Calculated properties

crystal & space group & system & functional & remark & ω_max(Γ) [cm⁻¹] & observed \\
\hline
Cd2HgZnS4 & #160 & +2% uniaxial strain parallel to [1-100] & HSE & without LO-TO splitting & 321 & - \\
In5Ga2As7 & R3m & - & r²SCAN & without LO-TO splitting & 261 & - \\
NaGaAs & #12 & ε_biax = -3% in the (001) plane & r²SCAN & without LO-TO splitting & 280 & - \\
NbAs2 & C2/m & +3% biaxial strain in the (100) plane & N12 & without LO-TO splitting & 292 & unstrained NbAs2 (monoclinic, C2/m): highest zone-centre phonon = 300 cm⁻¹ (single crystal, 10 K, polarized Raman scattering) \\